Calculated properties

GGA-PBEsol predicts that TiCrN2 (Imma) has a volume of 8.9 A^3/atom.

PET-OMat-S (machine-learned potential) gives ZrSi₂N₄ (Pm, No. 6) a volume of 12.4 A^3/atom.

GGA-PBEsol gives Fe2GeO (Cmmm) a volume of 11.5 A^3/atom.

GGA-PBE predicts that Mg4HfSiO8 (C2/m) has a volume of 11.0 A^3/atom.

PET-OMat-S (machine-learned potential) predicts that GeSc2SeTe3 (Imm2) (-1.6% uniaxial strain along [010]) has a volume of 28.2 A^3/atom.

PET-OMat-S (machine-learned potential) predicts that FePO₄ (Cmcm, No. 63) (+2% biaxial strain in the (001) plane) has a volume of 11.5 A^3/atom. In experiments on unstrained FePO4 (P3121), the volume is 13.62 Å³/atom (173 K, diffraction).

GGA-PBEsol predicts that ordered Ba₀.₅Sr₀.₅TiO₃ (Amm2, No. 38) (-3% uniaxial strain along [001]) has a volume of 12.1 A^3/atom.

rVV10 gives ordered WS₀.₅Se₀.₇₅Te₀.₇₅ (P3m1, No. 156) a volume of 22.4 A^3/atom.

PET-OMAD-S (machine-learned potential) predicts that YInAl₂As₄ (P4/mmm, No. 123) has a volume of 21.1 A^3/atom.

GGA-PBEsol predicts that ScMn4Al8 (I4/mmm) (+1% uniaxial strain along [100]) has a volume of 14.1 A^3/atom. Experimentally, unstrained ScMn4Al8 (I4/mmm) has a volume of 14.99 Å³/atom (diffraction).

PBE+D3(BJ) gives Hg₂AsI (R3m, No. 160) a volume of 34.0 A^3/atom.

SevenNet-0 (machine-learned potential) gives InAlSe₃ (P6₃/mmc, No. 194) a volume of 25.0 A^3/atom.

Tersoff (force field) gives Si3C (P-4m2) (+2.4% biaxial strain in the (001) plane) a volume of 14.7 A^3/atom.

r²SCAN predicts that WMo3N4 (P2/m) has a volume of 10.0 A^3/atom.

rev-vdW-DF2 gives Ti₂SiTe₆ (C2/m, No. 12) (-2% biaxial strain in the (001) plane) a volume of 27.5 A^3/atom.

MACE-MPA-0 (machine-learned potential) gives CaSiO₃ (Pnma, No. 62) a volume of 9.4 A^3/atom. Experiment gives CaSiO3 (P-1) a volume of 12.18 Å³/atom (diffraction).

PET-MAD-S 1.6 (machine-learned potential) gives InSc₅N₆ (Cm, No. 8) a volume of 13.5 A^3/atom.

PET-OMat-S (machine-learned potential) gives ZrNi₄Zn (F4̄3m, No. 216) (+1.6% biaxial strain in the (110) plane) a volume of 13.2 A^3/atom.

GGA-PBEsol predicts that Ru₄Pt₂NiAl₇ (P4mm, No. 99) (+2.4% uniaxial strain along [110]) has a volume of 13.4 A^3/atom.

Stillinger-Weber (force field) predicts that wurtzite CdTe (at 0.5 GPa) has a volume of 33.6 A^3/atom. Experimentally, CdTe (F-43m) at ambient pressure has a volume of 34.01 Å³/atom (diffraction).

GGA-PBE gives Ta₆PbSn (Pm3̄, No. 200) a volume of 19.1 A^3/atom.

rVV10 gives CoCl2 (C2/m) a volume of 20.8 A^3/atom. As measured, CoCl2 (R-3m) has a volume of 21.09 Å³/atom (diffraction).

GGA-PBEsol gives AuTlO₂ (R3̄m, No. 166) a volume of 14.2 A^3/atom.

AM05 gives PbSi₃C₄ (P3m1, No. 156) (-0.75% uniaxial strain along [11-20]) a volume of 12.2 A^3/atom.